Calculated properties

Within DFT (PBEsol), GaAlNP (P3m1) is found to have an atomic volume of 15.4 Å³ per atom.
Within DFT (PBEsol), Ge2Si3C3Sn2 (R3m, no. 160) (-2% biaxial strain in the (0001) plane) is found to have an atomic volume of 16.1 Å³ per atom.
Al2Rh (P4/mmm, no. 123) was studied in DFT (PBE), where its atomic volume equals 17.0 Å³ per atom.
HfNb2TiSi4 (R3m, no. 160) was studied in MACE-MPA-0 (machine-learned potential), where its atomic volume equals 17.1 Å³ per atom.
In experiments on unstrained LuAuGe (P63mc), the volume is 19.68 Å³/atom (diffraction). LuAuGe (P63mc, no. 186) (+1% uniaxial strain along [0001]) was studied in DFT (PBEsol), where its atomic volume equals 19.7 Å³ per atom.
Within DFT (PBEsol), Li4BN2Cl (P4/mmm, no. 123) is found to have an atomic volume of 17.1 Å³ per atom.
Within DFT (PBE), NaTl3Li4S4 (P-43m) is found to have an atomic volume of 25.2 Å³ per atom.
Within DFT (PBE), In2GaAlO6 (R3) (+1.6% biaxial strain in the (0001) plane) is found to have an atomic volume of 11.5 Å³ per atom.
Measurements on unstrained FeSe (P4/nmm) find a volume of 19.68 Å³/atom (293 K, diffraction). Within rev-vdW-DF2, FeSe (Cmme, no. 67) (-1.5% uniaxial strain along [010]) is found to have an atomic volume of 18.2 Å³ per atom.
Experimentally, unstrained CdS (P63mc) has a volume of 25.12 Å³/atom (diffraction). Within Stillinger-Weber (force field), greenockite (CdS) (+1% biaxial strain in the (10-10) plane) is found to have an atomic volume of 25.2 Å³ per atom.
Within DFT (r2SCAN), Cd4S2SeTe (C2/m, no. 12) is found to have an atomic volume of 23.0 Å³ per atom.
CaZrPd4P4 (C2/m, no. 12) (+1% biaxial strain in the (100) plane) was studied in DFT (r2SCAN), where its atomic volume equals 16.2 Å³ per atom.
Within DFT (r2SCAN), Ir3Ge7 (Im-3m, no. 229) (-1% uniaxial strain along [001]) is found to have an atomic volume of 16.4 Å³ per atom.
Within DFT (PBEsol), GeTiO4 (P63, no. 173) is found to have an atomic volume of 21.4 Å³ per atom.
YScN2 (C2/m, no. 12) was studied in PET-MAD-S 1.6+D3(BJ) (machine-learned potential), where its atomic volume equals 12.9 Å³ per atom.
Within PET-OMat-S (machine-learned potential), TaNbO5 (Pmn21, no. 31) (-1.5% biaxial strain in the (001) plane) is found to have an atomic volume of 14.2 Å³ per atom.
FeCo3 (Pmm2) was studied in DFT (PBEsol), where its atomic volume equals 10.7 Å³ per atom.
Al2PAs (P3m1, no. 156) (-0.8% uniaxial strain along [0001]) was studied in DFT (PBEsol), where its atomic volume equals 21.5 Å³ per atom.
Measurements on unstrained Ga2O3 (C2/m) find a volume of 10.44 Å³/atom (273 K, diffraction). Within DFT (r2SCAN), α-Ga2O3 (R-3c) (-1% uniaxial strain along [0001]) is found to have an atomic volume of 9.7 Å³ per atom.
WMoO6 (P4/mmm, no. 123) (at 8 GPa) was studied in AM05+U, where its atomic volume equals 13.3 Å³ per atom.
Within PET-OMat-S (machine-learned potential), TaNbC2 (P-6m2, no. 187) (+0.75% biaxial strain in the (10-10) plane) is found to have an atomic volume of 11.8 Å³ per atom.
When WN (P-6m2) at ambient pressure is measured, the volume is 10.23 Å³/atom (diffraction). δ-WN (at 4 GPa) was studied in DFT (PBE), where its atomic volume equals 10.2 Å³ per atom.
Experimentally, La2O2Se (P-3m1) has a volume of 20.44 Å³/atom (diffraction). La2O2Se (P-3m1, no. 164) was studied in r2SCAN+D3(BJ), where its atomic volume equals 20.5 Å³ per atom.
Within PBE+D3(BJ), ReWS4 (Pm, no. 6) (-1.5% uniaxial strain along [100]) is found to have an atomic volume of 17.0 Å³ per atom.
Within DFT (PBEsol), MgCu4O5 (R-3m, no. 166) (remark: doubtful) is found to have an atomic volume of 9.2 Å³ per atom.
Within r2SCAN+D3(BJ), MgSn5O6 (P4mm) is found to have an atomic volume of 17.3 Å³ per atom.
Within DFT (PBEsol), Bi3As5 (R3m, no. 160) (at 1 GPa) is found to have an atomic volume of 25.6 Å³ per atom.
Al2B2N3As (R3m) (at 2 GPa) was studied in PBE+D4, where its atomic volume equals 10.0 Å³ per atom.
delafossite AuAlO2 (R-3m, no. 166) (at 6 GPa) was studied in DFT (PBE), where its atomic volume equals 10.9 Å³ per atom.
Li2H2OS (Pm, no. 6) was studied in DFT (LDA), where its atomic volume equals 10.1 Å³ per atom.
Ag2SiTeO6 (R3, no. 146) was studied in DFT (LDA), where its atomic volume equals 11.8 Å³ per atom.
Within PET-OMat-S (machine-learned potential), CoNiSi4 (P4/mmm, no. 123) (-2% uniaxial strain along [001]) is found to have an atomic volume of 12.9 Å³ per atom.